Computed values

According to mBEEF, BeCd2Te3 [P3m1] (+1.2% biaxial strain in the (0001) plane) has a calculated direct gap E$_g$,dir of 1.562 eV.
According to GGA-PBEsol, BaLa2Cu [P4mm] has a formation energy of 0.04 eV atom⁻¹.
At the HISS level, Sn$_2$Si$_3$ [#44] (cell parameters taken from Ge$_2$Si$_3$) shows a calculated E$_{gap}$ of 0.00 eV.
According to HISS, LiNbO2 [P63/mmc] has a calculated E$_{gap}$ of 2.75 eV.
According to MS2, CsAgCaTe2 [I-4m2] has a calculated direct gap E$_g$,dir of 2.019 eV.
According to r²SCAN, VRuIrGa [#216] (under 1.5 GPa) has a calculated E$_{gap}$ of 0.00 eV.
In the lab, MgAuSn (F-43m) shows a volume of 21.95 Å³/atom (diffraction). According to r²SCAN, half-Heusler MgAuSn has a volume of 22.3 Å3/atom.
According to HSE, InAu2Sb [Pm] (+0.75% uniaxial strain along [010]) (remark: doubtful: it relaxed to a cell whose proportions differ from the given one's by over 8%; without LO-TO splitting) has a highest-frequency Γ mode without LO–TO splitting of 140 cm⁻¹.
At the r²SCAN level, MAX-phase V$_2$GaC (+2.4% [11$\bar{2}$0] uniaxial strain) shows a wavenumber of the lowest-lying optical phonon at the Brillouin zone centre (negative if imaginary) of 99.19 cm⁻¹.
According to DFT-LDA, RbAgBr$_2$ [#166] has a volume of 28.0 Å3/atom.
According to BEEF-vdW, LaCu$_2$Pt$_3$ [#65] has a volume of 18.1 Å3/atom.
At the PET-OMat-S (machine-learned potential) level, RuIr2CuAl4 [P4mm] shows an elastic tensor component C$_{44}$ of 112.7 GPa, a Poisson's ratio (Hill) of 0.286, a v$_L$ (polycrystal) of 5.562 km/s, a v$_t$ (polycrystal) of 3.047 km/s and a Debye temperature Θ$_D$ from the average sound velocity of 424.4 K.
At the PBEsol+D3 level, wurtzite ZnTe [P63mc] (+3.38% shear strain between [0001] and [1-100]) shows an E$_{strained}$ − E$_{unstrained}$ of 1.785 meV atom⁻¹ and a τ$_{shear}$ of 0.619 GPa.
According to HSE, Si3GeO8 [P1] (remark: doubtful: it includes the strain energy of another functional's geometry) has a mixing energy relative to GeO$_2$ and SiO$_2$ in the C2 structure of 5.724 meV atom⁻¹.
According to PET-MAD-S 1.6 (machine-learned potential), MgInCu [#129] (remark: doubtful: the cell is unstable against strain in DFT) has an elastic tensor component C$_{11}$ of 84.54 GPa, an elastic tensor component C$_{12}$ of 47.87 GPa, an elastic tensor component C$_{13}$ of 42.01 GPa, an elastic tensor component C$_{33}$ of 80.56 GPa and an elastic tensor component C$_{44}$ of -33.94 GPa.
According to vdW-DF3-opt1, HfZrAsP [P63mc] (remark: doubtful: it includes the strain energy of another functional's geometry) has a formation energy of -1.34 eV atom⁻¹.
According to LAK, NbTi$_3$ [#139] has a density of states within about 0.2 eV of the Fermi energy of 1.402 states/eV per atom and a Fermi velocity averaged over the Fermi surface of 2.661 10⁵ m/s.
According to PET-OMAD-S (machine-learned potential), LiScPtSn [F-43m] has a wavenumber of the lowest-lying optical phonon at the Brillouin zone centre (negative if imaginary) of 133.0 cm⁻¹, an average lattice thermal conductivity at room temperature of 4.510 W m-1 K-1 and a mean phonon thermal conductivity κ$_{ph}$ at room temperature, excluding phonon-isotope scattering of 4.556 W m-1 K-1.
At the SCAN level, CaGeN [P4/nmm] (+2% uniaxial strain along [001]) shows a density of states within about 0.2 eV of the Fermi energy of 0.164 states/eV per atom.
According to rev-vdW-DF2, BaSrCuSb$_2$ [#36] has a density of states within about 0.2 eV of the Fermi energy of 0.623 states/eV per atom.
According to HSE, SrPb2SnO [P4/mmm] (on the lattice of Ba2SrSnO) (remark: without LO-TO splitting) has a highest-frequency Γ mode without LO–TO splitting of 177 cm⁻¹.
At the PET-MAD-S 1.6+D3(BJ) (machine-learned potential) level, FrYSe$_2$ [#166] shows an incompressibility of 33 GPa.
At the HSE level, ScAgSeTe [#166] (cell parameters taken from YAgSeTe) shows a calculated direct gap E$_g$,dir of 2.041 eV.
According to r²SCAN, Ga4PBiSb2 [Pmm2] has a volume of 27.2 Å3/atom.